Calculated properties

[rSCAN] TiSi2-type Al₂Ru, -1% (001) biaxial strain (remark: doubtful: the gap is so narrow that the bands may be crossed or inverted): theoretical minimum vertical band gap = 1.351 eV
[HSE] Nb7Pt in P4/mmm: near-Fermi-level density of states (DOS, window half-width ≈ 0.2 eV) = 0.563 states/eV per atom, G_H = 76.47 GPa, Young's modulus (Voigt–Reuss–Hill average) = 203.8 GPa, stiffness matrix element C11 = 319.2 GPa, stiffness matrix element C12 = 150.1 GPa, stiffness matrix element C13 = 141.3 GPa
[HSE] trigonal CGeSi₄ in P3m1, No. 156 (remark: doubtful: it includes the strain energy of another functional's geometry): ΔH_f = 0.32 eV/atom
[r²SCAN] rhombohedral perovskite AlLaO₃: lowest Γ-point phonon frequency excluding acoustic modes (imaginary reported as negative) = 32.57 cm^-1, orientationally averaged electronic relative permittivity ε_r,∞ = 4.399, mean long-wavelength refractive index = 2.097, linear birefringence (e-ray index minus o-ray index) = -0.012; vs experiment: electronic permittivity = 4.51 (perovskite, single crystal, FTIR reflectivity with factorized TO-LO fit), refractive index = 2 (single crystal, at 611 nm)
[r²SCAN] orthorhombic ordered Cd₀.₂₅Zn₀.₇₅S in Amm2, No. 38, +1.6% biaxial strain in (001), no Poisson relaxation: ε(0) = 9.3
[r²SCAN+D3(BJ)] monoclinic SnHf₂S₄Se₂ in Cm, No. 8: ΔH_f = -1.32 eV/atom
[WC] LuTi2Al2Ga2 in Imm2 (remark: doubtful: it includes the strain energy of another functional's geometry): mixing enthalpy with respect to I4/mmm LuTi₂Ga₄ and I4/mmm LuTi₂Al₄ = -2.176 meV atom⁻¹
[GGA-PBEsol] rhombohedral ZnBeTe₂ in R3m, No. 160, +2.4% (0001) biaxial strain: energy difference ΔE with respect to the unstrained lattice = 9.287 meV atom⁻¹, average in-plane stress (tensile positive) = 2.578 GPa